| Compound | Symmetry | Case | Method | Remark | Result | observed |
|---|---|---|---|---|---|---|
| 18H-SiC | P3m1 | +2% (11-20) biaxial strain | PBEsol+D3(BJ) | - | calculated band gap E_g 1.7 eV | unstrained SiC (phase not stated): band gap 3.0 eV (298 K) |
| CoNi3 | P63/mmc | - | DFT (r2SCAN) | - | density of electronic states g(E) within roughly 0.2 eV on either side of the Fermi level 1.266 states/eV per atom; spin polarization ratio near the Fermi energy -80.03 %; largest on-site spin moment 2.031 μ_B; structural energy difference relative to the R-3m form 19.97 meV atom⁻¹ | CoNi3 (Fm-3m): ordered moment 1.9 μB (for Co, neutron diffraction) |
| orthorhombic MoW6 | Fmmm | +1.5% [010] uniaxial strain | DFT-PBEsol | - | unit-cell parameter a 3.139 Å; unit cell dimension b 4.516 Å; length of lattice vector c 31.06 Å; calculated density 18.09 g/cm^3; nearest-neighbor distance averaged over all atoms 2.715 Å; shortest W–neighbor distance in the first coordination shell 2.708 Å | - |
| Mo2S3Se | - | sheet | DFT-PBE | - | electron effective mass 0.50 m₀ | - |
| TaHf2VC2 | Cm | on the lattice of TaNb2VC2 | DFT-PBEsol | - | density of electronic states g(E) within roughly 0.2 eV on either side of the Fermi level 0.906 states/eV per atom | - |
| β-WSi2 | - | - | LAK | doubtful: it includes the strain energy of another functional's geometry | formation energy per atom -0.1 eV per atom | WSi2 (I4/mmm): formation enthalpy -94.1 kJ/mol (298 K) |
| marcasite-type RuSb2 | Pnnm | - | DFT (r2SCAN) | - | mean atomic volume 21 Å³/atom | volume 21.05 Å³/atom (diffraction) |
| Cd2AsI | - | ultrathin sheet | rSCAN | - | E_vac − E_VBM 4.4 eV | - |
| monoclinic FeNi | P2/m | applied [100]–[010] shear of +2.25% | DFT-PBE | - | magnetization M 1.6 Bohr magnetons per atom | unstrained FeNi (alloy, Fm-3m): saturation moment per atom 1.64 μB (magnetic induction) |
| A15-type V3Ge | - | - | DFT (r2SCAN) | - | unit-cell parameter a 4.740 Å; calculated density 7.032 g/cm^3; nearest-neighbor distance averaged over all atoms 2.440 Å; shortest Ge–neighbor distance in the first coordination shell 2.650 Å; maximum distance from Ge to its first-shell neighbors 2.650 Å | a = 4.775 Å (diffraction) |
| CuVTeSe | Pmm2 | - | MACE-MPA-0 (machine-learned potential) | doubtful: it relaxed to a cell whose proportions differ from the given one's by over 8% | polycrystalline shear modulus in the Voigt-Reuss-Hill approximation 8.47 GPa; Hill-averaged Young's modulus 23.94 GPa; Hill-averaged Poisson ratio 0.413; longitudinal sound speed in the polycrystalline material 3.292 km s⁻¹; v_t (polycrystal) 1.266 km s⁻¹; elastic Debye temperature θ_D 145.7 K | - |
| orthorhombic AgCoGe2 | Pmn2_1 | at 1.5 GPa | PW91 | - | calculated band gap E_g 0.0 eV | - |
| monoclinic AlGaIn2S5O | Cm | -3.6% uniaxial deformation along [010], cell otherwise fixed | mBJ | - | electron effective mass 0.26 m₀ | - |
| hexagonal MoSbF | P-6m2 | - | DFT (LDA) | doubtful: it includes the strain energy of another functional's geometry | formation energy per atom -0.6 eV per atom | - |
| rhombohedral InZnGaO4 | R3m | with the lattice vectors of GaCdInO4 | DFT (LDA) | - | calculated minimum direct band gap 0.882 eV | unstrained InZnGaO4 (R-3m): band gap 3.5 eV (single crystal) |
| GdMo2Os4Fe6 | Immm | - | PBE+U | - | magnetization M 0.5 Bohr magnetons per atom | - |
| ScInN2 | C2/m | - | DFT (LDA) | doubtful: it includes the strain energy of another functional's geometry | formation energy per atom -1.2 eV per atom | - |
| cristobalite-type GeO2 | P4_12_12 | biaxially strained by +2.4% in the (001) plane, cell otherwise fixed | DFT (LDA) | without LO-TO splitting | highest phonon wavenumber at q = 0 (without LO–TO splitting) 924 1/cm | unstrained GeO2 (rutile-type, P42/mnm): highest zone-centre phonon 873 cm⁻¹ (300 K, micro-Raman spectroscopy) |
| cubic GaN | - | - | HSEsol | - | calculated minimum direct band gap 2.753 eV | band gap 3.3 eV (zincblende, 0 K) |
| WMo3Se8 | Pmm2 | +1.5% uniaxial strain along [100] | rev-vdW-DF2 | - | unit-cell parameter a 3.352 Å; unit cell dimension b 13.00 Å; length of lattice vector c 5.702 Å; calculated density 7.373 g/cm^3; nearest-neighbor distance averaged over all atoms 2.537 Å; shortest Mo–neighbor distance in the first coordination shell 2.536 Å | - |
| GaAlN2 | P4/mmm | - | DFT-PBE | - | calculated minimum direct band gap 2.028 eV | - |
| monoclinic VTa3B4 | Pm | - | PET-OMat-S (machine-learned potential) | without LO-TO splitting | highest phonon wavenumber at q = 0 (without LO–TO splitting) 662 1/cm | - |
| orthorhombic ZrHfN2 | Pmmn | - | DFT (r2SCAN) | - | unit-cell parameter a 3.160 Å; unit cell dimension b 5.449 Å; length of lattice vector c 5.479 Å; calculated density 10.48 g/cm^3; nearest-neighbor distance averaged over all atoms 2.261 Å; shortest Hf–neighbor distance in the first coordination shell 2.247 Å | - |
| monoclinic Sn5CdS6 | Pm | +1.5% (010) biaxial strain | HSEsol | - | calculated minimum direct band gap 1.238 eV | - |
| rhombohedral ZrHf2S6 | R-3 | +0.75% (0001) biaxial strain | PBE+D3(BJ) | - | perpendicular strain ε_⊥ along the (0001) normal -0.297 % | - |
| cubic AuAl2 | Fm-3m | with the lattice vectors of Al2Cu | DFT-PBE | - | bulk modulus B_0 190 GPa | - |
| monoclinic Zr2Cu | C2/m | biaxially strained by -3.6% in the (010) plane, cell otherwise fixed | r2SCAN+rVV10 | - | density of electronic states g(E) within roughly 0.2 eV on either side of the Fermi level 0.891 states/eV per atom | - |
| tetragonal ScCaRbN2 | P-4m2 | - | DFT-PBE | - | calculated band gap E_g 1.1 eV | - |
| orthorhombic ZrHfO4 | Pmmn | at 4.5 GPa | PET-OMAD-S+D3(BJ) (machine-learned potential) | - | mean atomic volume 11 Å³/atom | - |
| tetragonal ZrSiS | P4/nmm | +2.4% (001) biaxial strain | DFT-PBEsol | - | unit-cell parameter a 3.607 Å; length of lattice vector c 7.894 Å; calculated density 4.894 g/cm^3; nearest-neighbor distance averaged over all atoms 2.638 Å; shortest Si–neighbor distance in the first coordination shell 2.551 Å; maximum distance from Si to its first-shell neighbors 2.812 Å | unstrained ZrSiS (tetragonal layered, P4/nmm): a = 3.546, c = 8.055 Å; unstrained ZrSiS (tetragonal, P4/nmm): density 4.96 g/cm³ (calculated from X-ray cell) |
| orthorhombic GeSi3O8 | Pmmm | - | GW (G0W0@PBE) | - | calculated band gap E_g 6.6 eV | - |
| La2GaAlO6 | P4/mmm | - | DFT-PBEsol | - | electron effective mass 0.54 m₀ | - |